Calculated properties

HSE06+D3 run on PNCl₂ in Cmc2₁ (remark: doubtful) finished: orientationally averaged effective hole mass (harmonic average) = 3.401 m_0
HSE06 run on ordered RbZnAs₀.₅P₀.₅ in P3̄m1, 2/2 superlattice finished: orientationally averaged effective hole mass (harmonic average) = 0.183 m_0
HSE06 run on SnPbMg2Se2Te2 in P3m1, 1 + 1 superlattice finished: orientationally averaged effective hole mass (harmonic average) = 0.504 m_0
r2SCAN run on ordered Sr₀.₅Ca₀.₅GeO₃ in P4/mmm, 1/1 superlattice (remark: doubtful) finished: orientationally averaged effective hole mass (harmonic average) = 0.946 m_0
r2SCAN+D3(BJ) run on Mo3WTe2S2Se4 in Pm, 2 + 2 superlattice (remark: doubtful) finished: orientationally averaged effective hole mass (harmonic average) = 0.789 m_0
SCAN run on Sr₂H₂O₂ClBr in P3m1 finished: orientationally averaged effective hole mass (harmonic average) = 1.440 m_0, median optical transition energy E_med = 10.12 eV
r2SCAN run on ordered AgAl₀.₅Ga₀.₅O₂ in R3̄m, 1/1 superlattice (remark: doubtful) finished: orientationally averaged effective hole mass (harmonic average) = 0.789 m_0
PBEsol+SOC run on Rb₂MnBr₂Cl₂ in I4/mmm, 1/1 superlattice (remark: not the ground state; doubtful) finished: orientationally averaged effective hole mass (harmonic average) = 0.577 m_0
LAK run on lead zirconium oxide (PbZrO₃) in Amm2 finished: orientationally averaged effective hole mass (harmonic average) = 0.629 m_0
LDA run on InSH in Pm finished: orientationally averaged effective hole mass (harmonic average) = 0.964 m_0
r2SCAN run on YSeF in C2/m finished: orientationally averaged effective hole mass (harmonic average) = 0.850 m_0
vdW-DF-cx run on wurtzite AlN in P63mc finished: orientationally averaged effective hole mass (harmonic average) = 0.638 m_0, GH = 119.9 GPa, E_Hill = 299.2 GPa, C11 = 374.5 GPa, C12 = 133.1 GPa, C13 = 101.6 GPa [expt.: shear modulus 131 GPa, Young's modulus 300 GPa (technical ceramic, density 3.0 g/cm3), C11 390 GPa (hexagonal, single crystal, extracted by fitting measured SAW data, surface acoustic wave velocities), C12 149 GPa, C13 98.9 GPa (single crystal, 300 K)]
HSE06 run on Ba₂SrMgSe₂S₂ in Pm, 1/1 superlattice finished: orientationally averaged effective hole mass (harmonic average) = 0.531 m_0
HSE06 run on CaMgGeSiN₄ in I4̄, 1/1 superlattice (remark: doubtful) finished: orientationally averaged effective hole mass (harmonic average) = 1.300 m_0
PBEsol run on Cs₃Rb₃TeSe₅ in P31m, 1/1 superlattice (remark: doubtful) finished: orientationally averaged effective hole mass (harmonic average) = 1.689 m_0
r2SCAN run on In3Ga3P4As2 in C222, 1 + 1 superlattice finished: orientationally averaged effective hole mass (harmonic average) = 0.167 m_0
PBEsol run on fergusonite LuNbO₄ in C2/c finished: orientationally averaged effective hole mass (harmonic average) = 1.740 m_0
r2SCAN run on ordered KTa₀.₅Nb₀.₅O₃ in R3m, 1/1 superlattice (remark: doubtful) finished: orientationally averaged effective hole mass (harmonic average) = 1.490 m_0
PBEsol run on Pb2HfZrO6 in Amm2, 2 + 2 superlattice finished: orientationally averaged effective hole mass (harmonic average) = 0.569 m_0
r2SCAN run on BeAl2Te4 in I-4 finished: orientationally averaged effective hole mass (harmonic average) = 0.364 m_0
LDA run on ZnCdTaN3 in Cm, 1 + 1 superlattice finished: orientationally averaged effective hole mass (harmonic average) = 1.255 m_0
MS-B86bl run on Zn2HfSnO6 in R3, 1 + 1 superlattice (remark: doubtful) finished: orientationally averaged effective hole mass (harmonic average) = 3.513 m_0
mBJ run on SnSeS in I2₁2₁2₁, 1/1 superlattice (remark: doubtful) finished: orientationally averaged effective hole mass (harmonic average) = 2.622 m_0
MS1 run on ordered RbAlAs₀.₅P₀.₅ in P2/m, 1/1 superlattice finished: orientationally averaged effective hole mass (harmonic average) = 0.521 m_0
LMBJ run on Li₃AgH₄S₄ in P2 finished: orientationally averaged effective hole mass (harmonic average) = 1.732 m_0
r2SCAN run on Sr₄SbBiO in I4mm finished: orientationally averaged effective hole mass (harmonic average) = 0.288 m_0
r2SCAN run on BaSr₂TeSeS in P1, 1/1 superlattice finished: orientationally averaged effective hole mass (harmonic average) = 0.544 m_0
r2SCAN run on tin sulfide (SnS₂) in I4̄2d finished: orientationally averaged effective hole mass (harmonic average) = 0.696 m_0
TPSS run on Cs₂LaScCd₂S₆ in C2/m, 1/1 superlattice finished: orientationally averaged effective hole mass (harmonic average) = 1.282 m_0, median optical transition energy E_med = 5.674 eV
r2SCAN run on Li₂MnBr₂Cl₂ in Cmmm, 1/1 superlattice (remark: doubtful) finished: orientationally averaged effective hole mass (harmonic average) = 1.735 m_0
r2SCAN run on ordered Na₀.₅Li₀.₅CaCl₃ in R3, 1/1 superlattice finished: orientationally averaged effective hole mass (harmonic average) = 1.437 m_0
mBJ run on MgZnPN₃ in Cm, 1/1 superlattice finished: orientationally averaged effective hole mass (harmonic average) = 1.108 m_0